Calculated properties

MnPd<sub>2</sub>PtNi<sub>4</sub> intermetallic (P4/mmm, tetragonal)
functional: r2SCAN meta-GGA
average volume per atom: 12.8 Å³/atom

lanthanum bismuth sulfide (La<sub>4</sub>BiS<sub>7</sub>) (P-4m2, tetragonal)
functional: r2SCAN meta-GGA
average volume per atom: 24.2 Å³/atom

LuZn2 (P6/mmm)
functional: DFT (PBEsol)
average volume per atom: 18.1 Å³/atom

W<sub>2</sub>NiAg intermetallic (Pmm2, orthorhombic), under 4 GPa pressure
functional: r2SCAN meta-GGA
average volume per atom: 14.5 Å³/atom

SnGeSSe3 (P21/m)
functional: rev-vdW-DF2
average volume per atom: 23.9 Å³/atom

palladium silver copper oxide (PdAgCuO<sub>4</sub>) (Imma, orthorhombic), (001) biaxial strain, ε = +1%
functional: DFT (PBEsol)
average volume per atom: 11.7 Å³/atom

Ge<sub>4</sub>S<sub>2</sub>SeTe (R3m, rhombohedral)
functional: PET-OMat-S (machine-learned potential)
average volume per atom: 23.6 Å³/atom

U<sub>3</sub>O<sub>8</sub> (uranium(V,VI) oxide) (P-31m, trigonal)
functional: DFT (PBEsol)
average volume per atom: 13.3 Å³/atom
experimental value: volume = 15.12 Å³/atom (diffraction)

Pu<sub>2</sub>Co intermetallic (P-62m, hexagonal), (0001) biaxial strain, ε = +2.4%
functional: CHGNet 0.3.0 (machine-learned potential)
average volume per atom: 21.1 Å³/atom

UPTe (I4/mmm, tetragonal)
functional: PET-OMat-S (machine-learned potential)
average volume per atom: 23.3 Å³/atom
experimental value: volume = 23.85 Å³/atom (diffraction)

sodium mercury gallium sulfide (NaHg<sub>2</sub>GaS<sub>4</sub>) (I-42m, tetragonal), (001) biaxial strain, ε = +2.25%
functional: r2SCAN meta-GGA
average volume per atom: 24.5 Å³/atom

V<sub>3</sub>Ni intermetallic (Pm-3n, cubic)
functional: rVV10
average volume per atom: 12.9 Å³/atom

CdCr2GeO6 (R3)
functional: r2SCAN meta-GGA
average volume per atom: 10.4 Å³/atom

RhPdAs (P4/nmm), +0.8% uniaxial strain along [100]
functional: DFT (PBEsol)
average volume per atom: 15.2 Å³/atom

ZrN (P63/mmc)
functional: r2SCAN-L
average volume per atom: 12.3 Å³/atom
experimental value: ZrN (Fm-3m): volume = 11.99 Å³/atom (diffraction)

BaSc<sub>2</sub>Te<sub>4</sub>O<sub>12</sub> (P-1, triclinic), uniaxial strain ∥ [100]: -2.4%
functional: DFT (PBEsol)
average volume per atom: 16.5 Å³/atom

V3Co (Pm-3n), -2% biaxial strain in the (110) plane
functional: DFT (PBEsol)
average volume per atom: 11.8 Å³/atom

Mo2InGaO8 (Imm2)
functional: DFT (PBEsol)
average volume per atom: 11.3 Å³/atom

ordered PdGe<sub>0.5</sub>Si<sub>0.5</sub> (P2<sub>1</sub>, monoclinic)
functional: vdW-DF3-opt1
remark: doubtful: it relaxed to a cell whose proportions differ from the given one's by over 8%
average volume per atom: 15.2 Å³/atom

Ag<sub>3</sub>AuCd<sub>2</sub>Ge<sub>2</sub>S<sub>4</sub>Se<sub>4</sub> (C2, monoclinic)
functional: PET-MAD-S 1.6 (machine-learned potential)
average volume per atom: 24.8 Å³/atom

ordered InAs<sub>0.5</sub>P<sub>0.5</sub> (Imma, orthorhombic)
functional: PET-OMAD-S (machine-learned potential)
average volume per atom: 21.5 Å³/atom

strontium iron copper oxide (Sr<sub>2</sub>FeCuO<sub>4</sub>) (C2/m, monoclinic), under 1.5 GPa pressure
functional: DFT (PBEsol)
average volume per atom: 14.4 Å³/atom

zincblende Si<sub>0.5</sub>Sn<sub>0.5</sub>, (111) biaxial strain, ε = -0.75%
functional: SCAN0
average volume per atom: 26.3 Å³/atom

Na5InF8 (R-3m)
functional: r2SCAN meta-GGA
average volume per atom: 14.6 Å³/atom